When GaAl₂TiO₆ [R3, rhombohedral] is calculated with DFT-PBEsol, the calculated band gap is 0.00 eV. In the lab, SnCs2Cl6 (Fm-3m) shows an optical gap of 4.53 eV (powder, diffuse reflectance). We ran HSE06@PBE on vacancy-ordered double perovskite SnCs₂Cl₆ and found that its calculated band gap is 4.03 eV. When Ga₂InAs₃ [P3m1, trigonal] is calculated with WC, the calculated band gap is 0.00 eV. In experiments on bulk Cs2TeCl6 (Fm-3m), the optical gap is 3.15 eV (powder, 300 K, UV-vis absorption). When the (111) surface of vacancy-ordered double perovskite Cs2TeCl6 [Fm-3m] (6.0 Å film) is calculated with DFT-PBE, the calculated band gap is 2.74 eV. We ran DFT-r2SCAN on ZnHgSeTe (11-20) [R3m, rhombohedral] (8.6 Å thin film) and found that its calculated band gap is 1.26 eV. As measured, bulk FeCo (phase not stated) has a band gap of 0 eV (metallic, no gap). We ran revPBE on FeCo (010) [Cmme, orthorhombic] (4.0 Å thin film) and found that its calculated band gap is 0.00 eV. We ran HSE06@PBE on MoSeTe [R3m] and found that its calculated band gap is 0.93 eV. We ran DFT-r2SCAN on a freestanding sheet of Zr₂S₂TeSe and found that its calculated band gap is 0.22 eV.